First-principles data

Crystal	Space group	System	Theory	Result	experimental value
HfSSe	-	2D form, biaxial in-plane strain ε = -0.5%	DFT-PBEsol	nearest-neighbor distance averaged over all atoms 2.564 angstrom; thickness between the outermost atoms 3.027 angstrom; shortest S–neighbor distance in the first coordination shell 2.520 angstrom; longest S bond length in the first coordination shell 2.520 angstrom	-
As	-	sheet, -2% biaxial strain in its plane	DFT (LDA)	nearest-neighbor distance averaged over all atoms 2.449 angstrom; thickness between the outermost atoms 2.413 angstrom; shortest As–neighbor distance in the first coordination shell 2.449 angstrom; longest As bond length in the first coordination shell 2.470 angstrom	-
MgRuAs2	R3m	on the lattice of MgRuP2	DFT-PBE	nearest-neighbor distance averaged over all atoms 2.343 angstrom; mean first-shell distance ⟨R⟩ for the As site 2.380 angstrom	-
MnNi$_2$In	Fm-3m	fixed MnCu$_2$In cell	DFT-PBE	nearest-neighbor distance averaged over all atoms 2.688 angstrom; average of the 8 shortest interatomic distances from the Ni site 2.688 angstrom	-
Sr$_2$TiRuO$_6$	I4/m	fixed Sr$_2$ZrRuO$_6$ cell	DFT-PBE	nearest-neighbor distance averaged over all atoms 2.170 angstrom; average of the 6 shortest interatomic distances from the Ti site 2.019 angstrom	-
SnGe$_2$SiO$_8$	Cmmm	-1.5% strain along the [100] axis, no transverse cell relaxation	DFT-PBEsol	nearest-neighbor distance averaged over all atoms 1.851 angstrom; shortest Si–neighbor distance in the first coordination shell 1.770 angstrom; longest Si bond length in the first coordination shell 1.879 angstrom	-
La2Co2AlAs	P4mm	+1.5% biaxial strain in the (001) plane, other dimensions held	DFT-PBE	nearest-neighbor distance averaged over all atoms 2.647 angstrom; shortest As–neighbor distance in the first coordination shell 2.453 angstrom; longest As bond length in the first coordination shell 2.453 angstrom	-
Hf2P	P-62m	on the lattice of Ti2P	DFT-PBEsol	nearest-neighbor distance averaged over all atoms 2.501 angstrom; mean first-shell distance ⟨R⟩ for the Hf site 2.684 angstrom	-
cassiterite (SnO$_2$)	-	-	DFT-PBEsol	nearest-neighbor distance averaged over all atoms 2.062 angstrom; unit cell dimension a 4.762 angstrom; c-axis length 3.206 angstrom	a = 4.74, c = 3.187 Å (powder, room-temperature XRD)
Ta$_3$Mo$_3$N$_4$	P4mm	sheared by +6.75% between the [110] and [001] axes	DFT-PBE	nearest-neighbor distance averaged over all atoms 2.164 angstrom; shortest Ta–neighbor distance in the first coordination shell 2.166 angstrom; longest Ta bond length in the first coordination shell 2.284 angstrom	-
ZrS$_2$	-	2D form, biaxial in-plane strain ε = +0.75%	DFT-r2SCAN	nearest-neighbor distance averaged over all atoms 2.576 angstrom; thickness between the outermost atoms 2.847 angstrom; shortest Zr–neighbor distance in the first coordination shell 2.576 angstrom; longest Zr bond length in the first coordination shell 2.576 angstrom	-
W$_3$MoS$_8$	P-6m2	fixed W$_3$MoSe$_8$ cell	rev-vdW-DF2	nearest-neighbor distance averaged over all atoms 2.448 angstrom; average of the 3 shortest interatomic distances from the S site 2.448 angstrom	-
TaNbC$_2$	P-6m2	fixed TaNbN$_2$ cell	DFT-PBEsol	nearest-neighbor distance averaged over all atoms 2.194 angstrom; average of the 6 shortest interatomic distances from the C site 2.195 angstrom	-
rock-salt RbBr	Fm-3m	+2% biaxial strain in the (001) plane, other dimensions held	DFT-PBEsol	nearest-neighbor distance averaged over all atoms 3.424 angstrom; shortest Rb–neighbor distance in the first coordination shell 3.424 angstrom; longest Rb bond length in the first coordination shell 3.492 angstrom	-
InAl$_3$As$_4$	Amm2	fixed GaAl$_3$As$_4$ cell	DFT-PBEsol	nearest-neighbor distance averaged over all atoms 2.434 angstrom; average of the 4 shortest interatomic distances from the In site 2.550 angstrom	-
TaNbCN	Pmm2	+2.4% biaxial strain in the (010) plane, other dimensions held	DFT-PBEsol	nearest-neighbor distance averaged over all atoms 2.255 angstrom; shortest N–neighbor distance in the first coordination shell 2.258 angstrom; longest N bond length in the first coordination shell 2.325 angstrom	-
Pb$_2$HfSnO$_6$	I4mm	fixed Pb$_2$HfTiO$_6$ cell	DFT-PBEsol	nearest-neighbor distance averaged over all atoms 2.112 angstrom; average of the 6 shortest interatomic distances from the Sn site 2.020 angstrom	-
MgCd$_3$S$_3$Se	R3m	fixed MgZn$_3$S$_3$Se cell	DFT-PBE	nearest-neighbor distance averaged over all atoms 2.396 angstrom; average of the 4 shortest interatomic distances from the Cd site 2.451 angstrom	-
VPt$_2$S$_3$Se$_3$	P3m1	fixed SnPt$_2$S$_3$Se$_3$ cell	rev-vdW-DF2	nearest-neighbor distance averaged over all atoms 2.490 angstrom; average of the 6 shortest interatomic distances from the V site 2.564 angstrom	-
Fe3Ni	Pm-3m	on the lattice of Fe3Pd	DFT-PBEsol	nearest-neighbor distance averaged over all atoms 2.597 angstrom; average of the 12 shortest interatomic distances from the Ni site 2.597 angstrom	-
HfSiO4	F-43m	+2% biaxial strain in the (111) plane, other dimensions held	DFT-PBE	nearest-neighbor distance averaged over all atoms 1.704 angstrom; shortest O–neighbor distance in the first coordination shell 1.653 angstrom; longest O bond length in the first coordination shell 1.655 angstrom	-
HfZrTi$_2$N$_4$	Pmmm	biaxially strained by +2.4% in the (100) plane, cell otherwise fixed	DFT-PBEsol	nearest-neighbor distance averaged over all atoms 2.212 angstrom; shortest Hf–neighbor distance in the first coordination shell 2.198 angstrom; longest Hf bond length in the first coordination shell 2.244 angstrom	-
Ga$_4$Sb$_3$As	Cm	biaxially strained by +2% in the (001) plane, cell otherwise fixed	DFT-PBE	nearest-neighbor distance averaged over all atoms 2.629 angstrom; shortest Sb–neighbor distance in the first coordination shell 2.662 angstrom; longest Sb bond length in the first coordination shell 2.747 angstrom	-
InI	-	sheet	DFT-PBE	nearest-neighbor distance averaged over all atoms 3.240 angstrom; thickness between the outermost atoms 3.444 angstrom; unit cell dimension a 4.940 angstrom; average of the 5 shortest interatomic distances from the I site 3.447 angstrom	-
Re$_3$Co$_3$Pt$_2$	P-6m2	sheared by +2.25% between the [11-20] and [0001] axes	DFT-PBEsol	nearest-neighbor distance averaged over all atoms 2.562 angstrom; shortest Pt–neighbor distance in the first coordination shell 2.589 angstrom; longest Pt bond length in the first coordination shell 2.693 angstrom	-
HfTiN$_2$	P4/mmm	sheared by +3.6% between the [100] and [001] axes	DFT-r2SCAN	nearest-neighbor distance averaged over all atoms 2.198 angstrom; shortest Hf–neighbor distance in the first coordination shell 2.198 angstrom; longest Hf bond length in the first coordination shell 2.200 angstrom	-
La2RuCuSb4	P-4m2	+1% biaxial strain in the (100) plane, other dimensions held	DFT-PBE	nearest-neighbor distance averaged over all atoms 2.963 angstrom; shortest Sb–neighbor distance in the first coordination shell 2.656 angstrom; longest Sb bond length in the first coordination shell 3.445 angstrom	-
MgMn	Pm-3m	fixed LiMg cell	DFT-PBEsol	nearest-neighbor distance averaged over all atoms 2.958 angstrom; average of the 8 shortest interatomic distances from the Mn site 2.958 angstrom	-
TaWMo$_2$S$_8$	Imm2	biaxially strained by +3.6% in the (010) plane, cell otherwise fixed	r²SCAN+D3(BJ)	nearest-neighbor distance averaged over all atoms 2.439 angstrom; shortest Ta–neighbor distance in the first coordination shell 2.459 angstrom; longest Ta bond length in the first coordination shell 2.482 angstrom	-
wurtzite ZnS	-	biaxially strained by +2.4% in the (0001) plane, cell otherwise fixed	DFT-PBE	nearest-neighbor distance averaged over all atoms 2.386 angstrom; shortest Zn–neighbor distance in the first coordination shell 2.386 angstrom; longest Zn bond length in the first coordination shell 2.400 angstrom	-
Pt$_2$Ni$_2$SiGe$_3$	Pm	biaxially strained by +3% in the (001) plane, cell otherwise fixed	DFT-PBEsol	nearest-neighbor distance averaged over all atoms 2.400 angstrom; shortest Ge–neighbor distance in the first coordination shell 2.353 angstrom; longest Ge bond length in the first coordination shell 2.899 angstrom	-
Ag$_3$Ga$_3$S$_2$Se$_4$	-	2D form	DFT-PBEsol	nearest-neighbor distance averaged over all atoms 2.370 angstrom; thickness between the outermost atoms 6.519 angstrom; unit cell dimension a 3.808 angstrom; unit cell dimension b 17.01 angstrom; average of the 4 shortest interatomic distances from the Ag site 2.605 angstrom	-